DFT results

Q: What does HSE06 hybrid DFT give for Pb1 Sr2 [Pnma, #62]?
A: The calculated smallest valence-to-conduction band separation at the same k-point is 0.28 eV.

Q: What does HSE06 hybrid DFT give for Hg1 K2 O2 [I4/mmm, #139]?
A: The calculated smallest valence-to-conduction band separation at the same k-point is 3.69 eV.

Task: estimate the HSEsol result for Cs1 Lu1 S4 Si1 [C2/m, #12].
Answer: calculated smallest valence-to-conduction band separation at the same k-point 3.47 eV, crystal density 3.95 g cm⁻³ and energy relative to competing phases 50 meV per atom

Q: What does HSE06 hybrid DFT give for YBr3 [P63/mmc]?
A: The calculated smallest valence-to-conduction band separation at the same k-point is 4.44 eV.

Q: What does HSE06 hybrid DFT give for ScNbO4 [I-4m2]?
A: The calculated smallest valence-to-conduction band separation at the same k-point is 3.74 eV.
As measured, ScNbO4 (monoclinic wolframite-type, P2/c) has a band gap of 4.8 eV (powder, UV-vis diffuse reflectance).

Task: estimate the HSE06 hybrid DFT result for Cs1 Nb1 Se3 [P6_3mc, #186].
Answer: calculated smallest valence-to-conduction band separation at the same k-point 0.62 eV

Task: estimate the HSE06 hybrid DFT result for F8 Sn1 V1 [Imm2, #44].
Answer: calculated smallest valence-to-conduction band separation at the same k-point 3.69 eV

Q: What does r2SCAN meta-GGA give for SrZrO3 (SZO) [R-3c, #167]?
A: The calculated smallest valence-to-conduction band separation at the same k-point is 4.33 eV.

Task: estimate the r²SCAN+U result for Cu2 Na5 Ni3 O10 [C2/m, #12].
Answer: calculated smallest valence-to-conduction band separation at the same k-point 0.84 eV

Task: estimate the PBE0 result for CaSiF6 [Fm-3m].
Answer: calculated smallest valence-to-conduction band separation at the same k-point 10.45 eV, crystal density 2.46 g cm⁻³ and energy relative to competing phases -68 meV per atom
Measurements on CaSiF6 (tetragonal) find a density of 2.662 g/cm³.

Task: estimate the HSE06 hybrid DFT result for Ag1 Cd1 F4 Na3 O1 [P4mm, #99].
Answer: calculated smallest valence-to-conduction band separation at the same k-point 2.10 eV

Q: What does r2SCAN meta-GGA give for Ca3TeO6 (calcium orthotellurate) [P2_1/c, #14]?
A: The calculated smallest valence-to-conduction band separation at the same k-point is 4.62 eV.

Task: estimate the HSE06 hybrid DFT result for Bi1 F6 Ir1 [R-3, #148].
Answer: calculated smallest valence-to-conduction band separation at the same k-point 3.33 eV

Q: What does r²SCANh give for Cu1 N3 Si2 [Cmc2_1, #36]?
A: The calculated smallest valence-to-conduction band separation at the same k-point is 3.31 eV and the crystal density is 4.54 g cm⁻³.

Q: What does HSE06 hybrid DFT give for La1 Te2 Tl1 [R-3m, #166]?
A: The calculated smallest valence-to-conduction band separation at the same k-point is 2.26 eV.

Task: estimate the r²SCANh result for Hf3TiO8 [I-42m].
Answer: calculated smallest valence-to-conduction band separation at the same k-point 5.02 eV, crystal density 9.09 g cm⁻³ and energy relative to competing phases 36 meV per atom

Task: estimate the HSE06 hybrid DFT result for Th2ZrPt3Sn3 [Imm2].
Answer: calculated smallest valence-to-conduction band separation at the same k-point 1.21 eV

Task: estimate the HSE06 hybrid DFT result for ammonium bromide phase IV.
Answer: calculated smallest valence-to-conduction band separation at the same k-point 5.58 eV

Q: What does HSE06 hybrid DFT give for Ga1 La1 O6 Te1 [P312, #149]?
A: The calculated smallest valence-to-conduction band separation at the same k-point is 5.42 eV, the crystal density is 5.99 g cm⁻³ and the energy relative to competing phases is -42 meV per atom.

Task: estimate the r²SCAN+rVV10 result for P1 S3 Tl2 [P-1, #2] (non-spin-polarized).
Answer: calculated smallest valence-to-conduction band separation at the same k-point 2.42 eV

Task: estimate the HSE06 hybrid DFT result for LaCuCl4 [I41/a].
Answer: calculated smallest valence-to-conduction band separation at the same k-point 4.09 eV

Q: What does r2SCAN meta-GGA give for Fe2 Ni3 O12 Te2 [C2, #5]?
A: The calculated smallest valence-to-conduction band separation at the same k-point is 1.17 eV.

Q: What does r2SCAN meta-GGA give for LuP3O9 (lutetium metaphosphate) [R32, #155]?
A: The calculated smallest valence-to-conduction band separation at the same k-point is 6.64 eV.

Task: estimate the r²SCANh result for Li2BeF4 [I-42m].
Answer: calculated smallest valence-to-conduction band separation at the same k-point 10.10 eV, crystal density 2.35 g cm⁻³ and energy relative to competing phases 65 meV per atom